Calculated properties

Task: estimate the PBEsol result for Al2Cu (P-3m1, no. 164).
Answer: mean density of states in a window of roughly ±0.2 eV centred on EF 0.268 states/eV per atom

Task: estimate the HSE06@PBE result for a sheet of Janus SnSSe (P3m1) (2 layers) (remark: doubtful).
Answer: valence band maximum below the vacuum level 6.8 eV

Task: estimate the vdW-DF-C09 result for a sheet of alpha-TiNBr (Pmmn) (1 layer).
Answer: calculated band gap 0.6 eV

Q: What does r2SCAN give for ScInO3 (Pna2_1, no. 33)?
A: The crystallographic density Dx is 5.797 g/cc, the ⟨dNN⟩ is 2.094 angstrom, the lattice parameter a is 5.555 angstrom, the b lattice parameter is 5.432 angstrom, the lattice parameter c is 7.890 angstrom and the mean interatomic distance between indium and its 6 nearest neighbouring atoms is 2.209 angstrom.

Task: estimate the SevenNet-0 (machine-learned potential) result for the (100) surface of monoclinic InGaO3 (C2/m) (6.3 Å film).
Answer: specific surface energy 0.4 J m-2

Q: What does LDA give for the (110) surface plane of anatase titanium(IV) oxide (I4_1/amd, no. 141) (film thickness 5.3 Å)?
A: The specific surface energy is 1.3 J m-2.
In the lab, TiO2 (anatase, I41/amd) shows a mean surface energy of 0.74 J/m² (anhydrous surface).

Q: What does SevenNet-0 (machine-learned potential) give for Al2Ga2NAs3 (C2)?
A: The atomic volume is 20 Å^3/atom.

Q: What does revPBE give for the (001) surface plane of cubic nickel monoxide (film thickness 12.6 Å) (remark: not the ground state)?
A: The mean density of states in a window of roughly ±0.2 eV centred on EF is 0.667 states/eV per atom and the largest single-site spin moment (m_max) is 1.467 μB.

Q: What does PBEsol give for a neutral Ge monovacancy in Ti5Ge3 (P6_3/mcm, no. 193) (32 atoms per supercell)?
A: The mean density of states in a window of roughly ±0.4 eV centred on EF is 0.868 states/eV per atom.

Q: What does r2SCAN give for Be replacing B in boron antimonide (F-43m, no. 216) (sublattice concentration 1/16)?
A: The lattice parameter a is 5.277 angstrom, the mean dopant–neighbour distance over the 4 closest atoms is 2.343 angstrom and the ΔV_atom/V_atom is 1.142 %.

Q: What does PBE give for Zr4Ni7Ge6 (Im-3m, no. 229)?
A: The crystallographic density Dx is 8.006 g/cc, the ⟨dNN⟩ is 2.551 angstrom, the lattice parameter a is 7.950 angstrom and the mean interatomic distance between zirconium and its 12 nearest neighbouring atoms is 2.835 angstrom.

Task: estimate the MACE-MPA-0+D3(BJ) (machine-learned potential) result for a two-dimensional structure of Sb4Se5S.
Answer: ΔE_mix vs. isostructural 2D Sb2S3 and 2D Sb2Se3 -0.591 meV per atom

Q: What does PBE0@PBE give for Cd2SeTe (P3m1) (under +1.5% of biaxial strain in the (0001) plane)?
A: The calculated largest gap near EF is 1.682 eV and the calculated energy separation between the highest filled and lowest empty states is 1.682 eV.

Task: estimate the HSE06@PBE result for Si2N2O (Cmc21).
Answer: calculated largest gap near EF 6.505 eV and calculated energy separation between the highest filled and lowest empty states 6.505 eV

Task: estimate the PBEsol result for Pb2HfTiO6 (P4mm).
Answer: atomic volume 13 Å^3/atom

Q: What does PBEsol give for a neutral Te monovacancy (next to 2 Bi and 1 In) in a sheet of Bi2InSbTe6 (20 atoms per supercell) (remark: doubtful)?
A: The valence band maximum below the vacuum level is 5.0 eV.

Task: estimate the PET-MAD-S 1.6 (machine-learned potential) result for Heusler LiPd2Ga (Fm-3m).
Answer: heat of formation -0.7 eV atom⁻¹

Task: estimate the GFN1-xTB (tight binding) result for Nb2W2S5Se3 (Pm, no. 6).
Answer: bulk modulus B 56 GPa

Q: What does SCAN give for Ag replacing Cd in β-H2CdO2 (ε_biaxial = +1%, strain plane (0001) in the ordered-cell basis, doping level 1/6) (remark: doubtful)?
A: The calculated largest gap near EF is 0.911 eV.
In experiments on H2CdO2 (P-3m1), the band gap is 4.45 eV (nanostructure, 40 nm, optical absorption).

Q: What does HSE03 give for TiSn2S3Se3 (P3m1, no. 156)?
A: The calculated largest gap near EF is 0.750 eV and the calculated energy separation between the highest filled and lowest empty states is 0.750 eV.

Q: What does r2SCAN give for the (110) surface plane of Fe2CoNiB2 (Fmm2, no. 42) (film thickness 3.6 Å)?
A: The mean density of states in a window of roughly ±0.2 eV centred on EF is 0.548 states/eV per atom, the degree of spin polarisation around EF is -32.51 % and the largest single-site spin moment (m_max) is 2.753 μB.

Q: What does r2SCAN give for F replacing O (6-fold site) in Sr2ZrRuO6 (I4/m, no. 87) (8.33% F doping)?
A: The mean density of states in a window of roughly ±0.4 eV centred on EF is 0.201 states/eV per atom, the degree of spin polarisation around EF is -93.23 %, the cell spin magnetic moment is 3.001 μB and the largest single-site spin moment (m_max) is 1.382 μB.

Q: What does PBE give for a (10-10)-cut slab of tantalum(III) nitride (t ≈ 8 Å, outermost Ta atoms replaced with Hf)?
A: The mean density of states in a window of roughly ±0.2 eV centred on EF is 0.342 states/eV per atom.

Task: estimate the HSE06@PBE result for InGaSSe (P3m1, no. 156).
Answer: calculated minimum direct band gap 1.227 eV

Q: What does PBE give for neutral antisite Si on the Ge sublattice in WGe2SiO8 (Immm, no. 71) (24-atom simulation cell, with respect to the elemental phases)?
A: The ΔEf is -2.4 eV.

Task: estimate the PBEsol result for cubic barium metastannate.
Answer: lattice parameter a 4.135 angstrom
In experiments on it, a = 4.101 Å (cubic perovskite, powder, X-ray diffraction).

Q: What does PBE give for C replacing N (site 4 of 6) in Sc3Ga2AlN6 (Cm, no. 8) (sublattice concentration 1/18)?
A: The cell spin magnetic moment is 1 μB and the largest single-site spin moment (m_max) is 0.302 μB.

Q: What does r2SCAN give for the (100) surface plane of ZrHf3O8 (Cmmm, no. 65) (film thickness 10.3 Å)?
A: The ⟨dNN⟩ is 2.018 angstrom, the distance between the top and bottom atomic planes of the slab is 9.436 angstrom and the minimum interatomic distance is 1.964 angstrom.

Task: estimate the LDA result for a sheet of BiInSe3 (C2/m) (2 layers).
Answer: cleavage energy Ecl 0.2 J m-2

Task: estimate the rev-vdW-DF2 result for TaMoS2Se2 (Pm, no. 6).
Answer: mean density of states in a window of roughly ±0.2 eV centred on EF 0.542 states/eV per atom

Q: What does r2SCAN give for Pd4SiGe3 (Pm, no. 6) (remark: doubtful: it includes the strain energy of another functional's geometry)?
A: The formation energy referenced to the Pnma phases of PdGe and PdSi is 4.036 meV per atom.

Q: What does PBEsol give for C replacing N (site 4 of 5) in Sc2In2GaN5 (Cm, no. 8) (sublattice concentration 1/15) (remark: doubtful: the moment doesn't fit the electron count, so bands are partly filled on this k-mesh)?
A: The cell spin magnetic moment is 0.704 μB and the largest single-site spin moment (m_max) is 0.169 μB.